First-principles data

CaB2C2 (I4/mcm), (100) surface by DD-RSH-CAM, as a correction to r²SCAN (remark: about 2.6 eV more on a face of like energy) → E_vac − E_VBM (DD-RSH-CAM) 3.48 eV, EA (DD-RSH-CAM) 2.52 eV
Ba5 F1 Nb3 O12 (#176), (0001) slab by DD-RSH-CAM, as a correction to r²SCAN+rVV10 → E_vac − E_VBM (DD-RSH-CAM) 7.93 eV, EA (DD-RSH-CAM) 0.00 eV
Ca4Al6O13 (I-43m), (110) surface by DD-RSH-CAM, as a correction to r²SCAN+rVV10 (remark: a learned potential puts a cut that couldn't be used 1.15 J/m² lower) → E_vac − E_VBM (DD-RSH-CAM) 9.23 eV, EA (DD-RSH-CAM) 1.22 eV
KSbO2 (C2/c), (010) surface by DD-RSH-CAM, as a correction to r²SCAN+rVV10 → E_vac − E_VBM (DD-RSH-CAM) 5.17 eV, EA (DD-RSH-CAM) 1.23 eV
La2 O7 Sr1 W1 (#14), (100) slab by DD-RSH-CAM, as a correction to r²SCAN+rVV10 (remark: about 1.1 eV more on a face of like energy) → E_vac − E_VBM (DD-RSH-CAM) 5.24 eV, EA (DD-RSH-CAM) -0.32 eV
Cu1 Ga5 Se8 (#111), (001) slab by DD-RSH-CAM, as a correction to r²SCAN+rVV10 → E_vac − E_VBM (DD-RSH-CAM) 5.96 eV, EA (DD-RSH-CAM) 4.04 eV
Ag2 Al2 S1 Se3 (#5), (110) slab by DD-RSH-CAM, as a correction to r²SCAN (remark: from the mean of two faces 0.3 eV apart) → E_vac − E_VBM (DD-RSH-CAM) 6.79 eV, EA (DD-RSH-CAM) 3.67 eV
Ba2 Cl2 Hg1 O2 (#12), (001) slab, against: GaAs by DD-RSH-CAM, as a correction to r²SCAN+rVV10 → E_vac − E_VBM (DD-RSH-CAM) 7.55 eV, EA (DD-RSH-CAM) 0.75 eV
Cd2 Hg1 S1 Se2 (#36), (110) slab by DD-RSH-CAM, as a correction to r²SCAN+rVV10 → E_vac − E_VBM (DD-RSH-CAM) 6.36 eV, EA (DD-RSH-CAM) 4.77 eV
rubicline (RbAlSi3O8), (100) slab by DD-RSH-CAM, as a correction to r²SCAN+rVV10 → E_vac − E_VBM (DD-RSH-CAM) 10.88 eV, EA (DD-RSH-CAM) 0.99 eV
La1 O4 Y1 (#8), (010) slab by DD-RSH-CAM, as a correction to r²SCAN (remark: a learned potential puts a cut that couldn't be used 0.33 J/m² lower) → E_vac − E_VBM (DD-RSH-CAM) 6.32 eV, EA (DD-RSH-CAM) -0.64 eV
orthorhombic MgGeN2 (Pna21), (010) surface, atoms: as cut by DD-RSH-CAM, as a correction to r²SCAN+rVV10 → E_vac − E_VBM (DD-RSH-CAM) 6.74 eV, EA (DD-RSH-CAM) 1.85 eV
Mg5 O6 Zn1 (#12), (10-1) slab by DD-RSH-CAM, as a correction to r²SCAN → E_vac − E_VBM (DD-RSH-CAM) 7.09 eV, EA (DD-RSH-CAM) -0.39 eV
X2-scandium oxyorthosilicate, (10-1) slab by DD-RSH-CAM, as a correction to r²SCAN+rVV10 → E_vac − E_VBM (DD-RSH-CAM) 9.80 eV, EA (DD-RSH-CAM) 1.42 eV
Cd3BeS4 (Pmn21), (100) surface by DD-RSH-CAM, as a correction to r²SCAN+rVV10 → E_vac − E_VBM (DD-RSH-CAM) 7.01 eV, EA (DD-RSH-CAM) 3.67 eV
orthorhombic germanium monosulfide (#62), (100) slab by DD-RSH-CAM, as a correction to r²SCAN+rVV10 → E_vac − E_VBM (DD-RSH-CAM) 5.08 eV, EA (DD-RSH-CAM) 3.43 eV; vs expt.: GeS (Pnma): electron affinity = 4.11 eV (photoemission ionisation energy minus band gap); GeS (orthorhombic (GeS-type, Pnma)): ionisation energy = 5.7 eV (photoemission)